Q: What does DFT (PBEsol) give for a (001)-oriented slab of Ce2S3 (thickness ~8 Å, O replacing the outermost S atoms)?
A: The magnetization M is 0.40 μB per atom.

Q: What does HISS give for the (11-20) surface of KLiRhF6 (P312) (10.5 Å film)?
A: The magnetization M is 0.11 μB per atom.

Task: estimate the vdW-DF-C09 result for a TiMnFeCo(110) slab (F-43m) (t_film = 8.1 Å) (remark: doubtful).
Answer: magnetization M 1.29 μB per atom

Task: estimate the DFT (r2SCAN) result for a (100)-oriented slab of PdAu4In (thickness ≈ 9 Å, indices referred to the ordered cell, Ni substituted for the outermost Au).
Answer: magnetization M 0.25 μB per atom

Task: estimate the HSE12s result for Ni5Cu4 (I4/mmm) (remark: doubtful: the run may have ended in a false, metastable or unconverged electronic or spin state).
Answer: magnetization M 0.43 μB per atom

Q: What does PBEsol+SOC give for D03 Mg3Pr?
A: The magnetization M is 0.58 μB per atom.

Task: estimate the DFT (PBEsol) result for PdFeOTe (P4/nmm).
Answer: magnetization M 0.78 μB per atom

Q: What does DFT (r2SCAN) give for V2Fe3Si (P63/mmc)?
A: The magnetization M is 0.99 μB per atom.

Q: What does DFT (PBEsol) give for a Sc2Fe3Si(10-10) slab (P63/mmc) (t_film = 8.5 Å)?
A: The magnetization M is 0.79 μB per atom.

Q: What does hybrid DFT (HSE06) give for a Pu2Ni2Sn(100) slab (P4/mbm) (t_film = 10.5 Å) (remark: not the ground state)?
A: The magnetization M is 2.08 μB per atom.

Q: What does DFT (PBEsol) give for a PuPt2Si2(100) slab (P4/nmm) (t_film = 8.4 Å) (remark: not the ground state)?
A: The magnetization M is 1.06 μB per atom.

Q: What does r2SCAN+rVV10 give for a MnRuIrGe(110) slab (F-43m) (t_film = 6.3 Å)?
A: The magnetization M is 0.90 μB per atom.

Q: What does DFT (r2SCAN) give for a Ru3Co2(10-10) slab (P-3m1) (t_film = 4.6 Å)?
A: The magnetization M is 1.02 μB per atom.

Q: What does DFT (PBEsol) give for In4Fe3RuGa4 (Imm2)?
A: The magnetization M is 0.25 μB per atom.

Q: What does TM give for rock salt TmSb?
A: The magnetization M is 0.82 μB per atom.

Task: estimate the DFT (r2SCAN) result for CeGa2 (P6/mmm).
Answer: magnetization M 0.36 μB per atom
When CeGa2 (P6/mmm) is measured, the saturation moment per atom is 0.4667 μB.

Q: What does DFT (r2SCAN) give for MnFeCu4Ga6 (I4/mmm)?
A: The magnetization M is 0.42 μB per atom.

Task: estimate the LDA+U result for a freestanding sheet of CrOCl (Pmmn) (thickness of 2 layers).
Answer: magnetization M 1.00 μB per atom

Q: What does DFT (r2SCAN) give for the (100) surface of CoPt2Cu4 (Immm) (6.7 Å film)?
A: The magnetization M is 0.33 μB per atom.

Task: estimate the r2SCAN+rVV10 result for a freestanding sheet of NiPSe3 (C2/m) (1-layer-thick film) (remark: not the ground state).
Answer: magnetization M 0.40 μB per atom

Q: What does hybrid DFT (HSE06) give for RhNi3 (Pm-3m)?
A: The magnetization M is 1.04 μB per atom.

Q: What does DFT (PBEsol) give for FrCrSe2 (R3m)?
A: The magnetization M is 0.75 μB per atom.

Q: What does mBEEF give for W4Mn3Cr5Ge2Si2 (Fmm2)?
A: The magnetization M is 0.67 μB per atom.

Q: What does hybrid DFT (HSE06) give for IrCo (R-3m) (remark: doubtful: the cells may be in different spin or electronic states, so their differences needn't come from the stated change)?
A: The magnetization M is 1.12 μB per atom.